Computed values

r2SCAN gives tetragonal TiSi4C5 in I-4 a lattice constant a of 6.996 Å, a lattice constant c of 4.445 Å, a density of 3.362 g/cm³, a mean distance to the nearest neighbour of 1.902 Å, a shortest distance from C to its first shell of neighbours of 1.886 Å and a longest distance from C to its first shell of neighbours of 2.030 Å.
PBEsol gives triclinic TiAgF6 in P-1 a lattice constant a of 5.174 Å, a lattice constant b of 5.375 Å, a lattice constant c of 5.513 Å, a density of 3.846 g/cm³ and a mean distance to the nearest neighbour of 1.897 Å. As measured, it has a = 5.16, b = 5.161, c = 5.675 Å (powder, on the paper's own axes).
r2SCAN predicts that A15 Mo3Sn has a lattice constant a of 5.094 Å, a density of 10.22 g/cm³, a mean distance to the nearest neighbour of 2.622 Å, a shortest distance from Mo to its first shell of neighbours of 2.547 Å and a longest distance from Mo to its first shell of neighbours of 3.119 Å. Experiment gives Mo3Sn (Pm-3n) a = 5.09 Å (A15).
r2SCAN gives orthorhombic Na2InI3 in Immm a lattice constant a of 4.646 Å, a lattice constant b of 6.733 Å, a lattice constant c of 14.24 Å, a density of 4.038 g/cm³, a mean distance to the nearest neighbour of 3.245 Å and a mean distance from In to its 6 nearest neighbours of 3.431 Å.
PBEsol predicts that monoclinic Sn5S2Te3 in Cm ((001)-plane biaxial strain: -2%) has a lattice constant a of 7.300 Å, a lattice constant b of 4.215 Å, a lattice constant c of 17.93 Å, a density of 6.321 g/cm³, a mean distance to the nearest neighbour of 2.970 Å and a shortest distance from S to its first shell of neighbours of 2.879 Å.
r2SCAN gives D019 Fe3Sn in P63/mmc (+1.2% biaxial strain in the (0001) plane) a lattice constant a of 5.548 Å, a lattice constant c of 4.320 Å, a density of 8.255 g/cm³, a mean distance to the nearest neighbour of 2.561 Å, a shortest distance from Sn to its first shell of neighbours of 2.779 Å and a longest distance from Sn to its first shell of neighbours of 2.791 Å. As measured, unstrained Fe3Sn (D0_19, P63/mmc) has a = 5.46, c = 4.36 Å (phase stable 760-900 C).
r2SCAN gives trigonal Be3Zn3S5Se in P3m1 ((0001)-plane biaxial strain: -2%) a lattice constant a of 3.584 Å, a lattice constant c of 18.29 Å, a density of 3.775 g/cm³, a mean distance to the nearest neighbour of 2.186 Å, a shortest distance from Zn to its first shell of neighbours of 2.269 Å and a longest distance from Zn to its first shell of neighbours of 2.349 Å.
PBEsol gives tetragonal LaPdMnGe2 in I-4m2 (under 20 GPa) a lattice constant a of 4.033 Å, a lattice constant c of 9.996 Å, a density of 9.100 g/cm³, a mean distance to the nearest neighbour of 2.534 Å, a shortest distance from La to its first shell of neighbours of 3.092 Å and a longest distance from La to its first shell of neighbours of 3.211 Å.
r2SCAN gives tetragonal BaSrSn2N4 in I-4 a lattice constant a of 6.024 Å, a lattice constant c of 7.852 Å, a density of 6.041 g/cm³, a mean distance to the nearest neighbour of 2.224 Å, a shortest distance from Ba to its first shell of neighbours of 2.720 Å and a longest distance from Ba to its first shell of neighbours of 2.720 Å.
r2SCAN predicts that rhombohedral Nb2AuC in R-3m has a lattice constant a of 3.164 Å, a lattice constant c of 20.80 Å, a density of 10.91 g/cm³ and a mean distance to the nearest neighbour of 2.363 Å.
r2SCAN gives monoclinic In3GaTeS3 in Pm a lattice constant a of 4.898 Å, a lattice constant b of 4.003 Å, a lattice constant c of 10.68 Å, a density of 5.058 g/cm³, a mean distance to the nearest neighbour of 2.514 Å and a β of the conventional cell of 90.80 °.
r2SCAN predicts that hexagonal tungsten dinitride (WN2) in P6_422 has a lattice constant a of 5.808 Å, a lattice constant c of 6.393 Å, a density of 5.652 g/cm³, a mean distance to the nearest neighbour of 1.843 Å and a mean distance from W to its 4 nearest neighbours of 1.843 Å. Experimentally, WN2 (hexagonal) has a density of 7700 kg/m³.